Calculated properties

In the lab, unstrained MoPt2 (Immm) shows a volume of 14.77 Å³/atom (diffraction). Within OFR2, MoPt2 (Immm) (-1% uniaxial strain along [010]) is found to have an average volume per atom of 14.9 Å^3/atom.
Zn2Y6Ga3Si (I4mm) was studied in HSE06 hybrid DFT, where its average volume per atom equals 22.5 Å^3/atom.
trigonal CsYW2O8 (No. 164) was studied in BLYP, where its average volume per atom equals 24.0 Å^3/atom.
rhombohedral Sc2N (No. 166) was studied in HSE06 hybrid DFT, where its average volume per atom equals 15.8 Å^3/atom.
Within vdW-DF-cx, MnFe2Ge (Fm-3m) is found to have an average volume per atom of 11.2 Å^3/atom.
orthorhombic Pt2B (No. 58) was studied in PET-OMat-S (machine-learned potential), where its average volume per atom equals 13.3 Å^3/atom.
In the lab, unstrained ZnSe (F-43m) shows a volume of 22.55 Å³/atom (diffraction). ZnSe (zinc monoselenide) (biaxial ε_∥ = +1%, (110) plane) was studied in TM, where its average volume per atom equals 22.6 Å^3/atom.
tetragonal ordered TiIn0.5Al0.5 (No. 123) was studied in LAK, where its average volume per atom equals 18.2 Å^3/atom.
tetragonal La2RhZnC (No. 123) was studied in DFT (PBEsol), where its average volume per atom equals 21.4 Å^3/atom.
Within PET-MAD-S 1.6 (machine-learned potential), CuSn2As3 (Cc) is found to have an average volume per atom of 25.6 Å^3/atom.
trigonal In6N3PAs2 (No. 157) (pressure: 6 GPa) was studied in r²SCAN+D3(BJ)-ATM, where its average volume per atom equals 19.6 Å^3/atom.
orthorhombic V3MoSi2 (No. 42) was studied in r2SCAN meta-GGA, where its average volume per atom equals 13.5 Å^3/atom.